Calculated properties

β-Mg3As2 [P-3m1]
functional: DFT-PBEsol
Hill shear modulus: 26.22 GPa
Young's modulus (Voigt–Reuss–Hill average): 68.16 GPa
c11: 101.6 GPa
c12: 48.52 GPa
c13: 29.87 GPa

Ge2PbSi [Pmm2]
functional: DFT (LDA)
Hill shear modulus: 40.36 GPa
Young's modulus (Voigt–Reuss–Hill average): 99.52 GPa
Poisson's ratio νH in the Hill approximation: 0.233
speed of sound (longitudinal, polycrystalline): 4.251 km s⁻¹
aggregate shear-wave velocity VS: 2.508 km s⁻¹
ΘD (elastic): 284.4 K

C4Si2Ta3Ti3 [P3m1]
functional: SevenNet-0 (machine-learned potential)
Hill shear modulus: 84.74 GPa
Young's modulus (Voigt–Reuss–Hill average): 223.5 GPa
c11: 305.1 GPa
c12: 142.4 GPa
c13: 166.8 GPa
c33: 288.4 GPa

MgS3Se2Zn4 [R3m]
functional: PET-MAD-S 1.6+D3(BJ) (machine-learned potential)
Hill shear modulus: 28.52 GPa
Young's modulus (Voigt–Reuss–Hill average): 75.07 GPa
c11: 109.4 GPa
c12: 51.79 GPa
c13: 40.81 GPa
c33: 126.3 GPa

Ge3BrI5 [P3m1]
functional: DFT (LDA)
Hill shear modulus: 10.35 GPa
Young's modulus (Voigt–Reuss–Hill average): 26.54 GPa
c11: 45.40 GPa
c12: 14.25 GPa
c13: 10.83 GPa

layered hexagonal scandium nitride
functional: DFT-PBEsol
Hill shear modulus: 70.96 GPa
Young's modulus (Voigt–Reuss–Hill average): 187.1 GPa
Poisson's ratio νH in the Hill approximation: 0.318

zincblende Si0.5Ge0.5
functional: DFT-r2SCAN
Hill shear modulus: 63.85 GPa
Young's modulus (Voigt–Reuss–Hill average): 152.9 GPa
c11: 148.8 GPa
c12: 52.02 GPa
c44: 76.89 GPa

MoS2Se2W [P-6m2]
functional: PET-MAD-S 1.6+D3(BJ) (machine-learned potential)
Hill shear modulus: 44.11 GPa
Young's modulus (Voigt–Reuss–Hill average): 106.3 GPa
c11: 221.2 GPa
c12: 61.03 GPa
c13: 12.05 GPa
c33: 57.29 GPa

CdCl2-type nickel chloride [R-3m]
functional: vdW-DF-cx
Hill shear modulus: 17.05 GPa
Young's modulus (Voigt–Reuss–Hill average): 43.07 GPa
c11: 99.01 GPa
c12: 29.99 GPa
c13: 10.85 GPa
c33: 28.18 GPa

barium potassium sulfide BaK2S2 [P-3m1]
functional: DFT-PBE
Hill shear modulus: 12.96 GPa
Young's modulus (Voigt–Reuss–Hill average): 33.14 GPa
c11: 44.95 GPa
c12: 18.83 GPa
c13: 17.79 GPa

Al4PN3 [Cm]
functional: DFT-PBEsol
Hill shear modulus: 77.05 GPa
Young's modulus (Voigt–Reuss–Hill average): 197.6 GPa
Poisson's ratio νH in the Hill approximation: 0.282
calculated Vickers hardness (empirical relation): 11.63 GPa
speed of sound (longitudinal, polycrystalline): 9.229 km s⁻¹

TaCu [Pm-3m]
functional: PET-OMat-S (machine-learned potential)
Hill shear modulus: 25.50 GPa
Young's modulus (Voigt–Reuss–Hill average): 73.13 GPa
structural energy difference relative to the P63/mmc form: -428.0 meV atom⁻¹
Poisson's ratio νH in the Hill approximation: 0.434

W-Mo compound W6Mo [Fmmm]
functional: GFN1-xTB (tight binding)
Hill shear modulus: 124.3 GPa
Young's modulus (Voigt–Reuss–Hill average): 318.8 GPa
Poisson's ratio νH in the Hill approximation: 0.282
speed of sound (longitudinal, polycrystalline): 4.988 km s⁻¹
aggregate shear-wave velocity VS: 2.749 km s⁻¹
ΘD (elastic): 352.8 K

Mg5MnSe2Te4 [Cm]
functional: MACE-MPA-0 (machine-learned potential)
Hill shear modulus: 13.21 GPa
Young's modulus (Voigt–Reuss–Hill average): 35.50 GPa

GaP (gallium phosphide) [R-3m]
functional: DFT-r2SCAN
Hill shear modulus: 55.49 GPa
Young's modulus (Voigt–Reuss–Hill average): 135.9 GPa
structural energy difference relative to the Pa-3 form: -32.96 meV atom⁻¹
Poisson's ratio νH in the Hill approximation: 0.224
calculated Vickers hardness (empirical relation): 8.379 GPa
observed: GaP (F-43m): shear modulus = 56 GPa (polycrystal, 298 K), Young's modulus = 140 GPa, Poisson's ratio = 0.244 (isotropic average of measured elastic constants); GaP (zincblende, F-43m): Knoop hardness = 964 kgf/mm²

Sn [Fd-3m], at 8 GPa
functional: DFT-PBEsol
Hill shear modulus: 23.55 GPa
Young's modulus (Voigt–Reuss–Hill average): 64.22 GPa
c11: 99.15 GPa
c12: 68.21 GPa
c44: 31.20 GPa
observed: Sn (Fd-3m) at ambient pressure: C44 = 36.2 GPa (inelastic neutron scattering); Sn (I41/amd) at ambient pressure: shear modulus = 18 GPa, Young's modulus = 49.9 GPa (cast); Sn (cubic, Fd-3m) at ambient pressure: C11 = 69 GPa (single crystal); Sn (diamond, Fd-3m) at ambient pressure: C12 = 29 GPa

AsGaIn2P2 [Imm2]
functional: DFT-r2SCAN
Hill shear modulus: 38.23 GPa
Young's modulus (Voigt–Reuss–Hill average): 97.24 GPa
Poisson's ratio νH in the Hill approximation: 0.272
calculated Vickers hardness (empirical relation): 5.773 GPa
speed of sound (longitudinal, polycrystalline): 4.993 km s⁻¹

Pd-Ag-Cu-Sn compound PdAg3Cu2Sn2 [Pm]
functional: PET-MAD-S 1.6 (machine-learned potential)
Hill shear modulus: 22.78 GPa
Young's modulus (Voigt–Reuss–Hill average): 63.17 GPa

Al2In3NSb4 [R3m]
functional: PET-OMat-S (machine-learned potential)
Hill shear modulus: 13.72 GPa
Young's modulus (Voigt–Reuss–Hill average): 37.28 GPa
c11: 56.80 GPa
c12: 42.10 GPa
c13: 27.09 GPa
c33: 91.50 GPa

Na2OsSe4 [P-62m]
functional: SevenNet-l3i5 (machine-learned potential)
Hill shear modulus: 9.06 GPa
Young's modulus (Voigt–Reuss–Hill average): 24.59 GPa
c11: 43.54 GPa
c12: 28.47 GPa
c13: 21.33 GPa
c33: 33.40 GPa

AsBiGaIn [Pmm2]
functional: PET-OMat-S (machine-learned potential)
Hill shear modulus: 18.64 GPa
Young's modulus (Voigt–Reuss–Hill average): 48.33 GPa

Fe-Co-Ni compound Fe4CoNi [Amm2]
functional: MEAM (force field)
Hill shear modulus: 66.38 GPa
Young's modulus (Voigt–Reuss–Hill average): 178.3 GPa

Al3GaH12 [R-3m]
functional: SevenNet-0 (machine-learned potential)
Hill shear modulus: 20.45 GPa
Young's modulus (Voigt–Reuss–Hill average): 48.62 GPa
c11: 56.81 GPa
c12: 12.48 GPa
c13: 9.36 GPa
c33: 58.21 GPa

niobium vanadium carbide Nb3VC4 [Pm-3m]
functional: SevenNet-0 (machine-learned potential)
Hill shear modulus: 123.0 GPa
Young's modulus (Voigt–Reuss–Hill average): 327.1 GPa
c11: 576.6 GPa
c12: 192.6 GPa
c44: 90.53 GPa
Poisson's ratio νH in the Hill approximation: 0.330